Computed values

compound	space group	system	method	result	experiment
alpha-Fe	-	-	PW91	total magnetic moment per atom 2.16 μB/atom	saturation moment per atom = 2.22 μB (from saturation magnetisation)
(112̄0) rhombohedral GeSe surface	R3m	thickness t = 15.7 Å	TPSS	calculated E_g^dir 0.651 eV	bulk GeSe (Pnma): smallest direct gap = 1.15 eV (single crystal, room-temperature absorption)
Cd₂MgO₆Zn₃	P31m	-	r²SCAN+D3(BJ)-ATM	atomic volume 13.1 A^3/atom	-
(001) SrTe₂ surface	Pa3̄	thickness t = 7.9 Å	HSE06@PBE	calculated electronic band gap 2.37 eV	-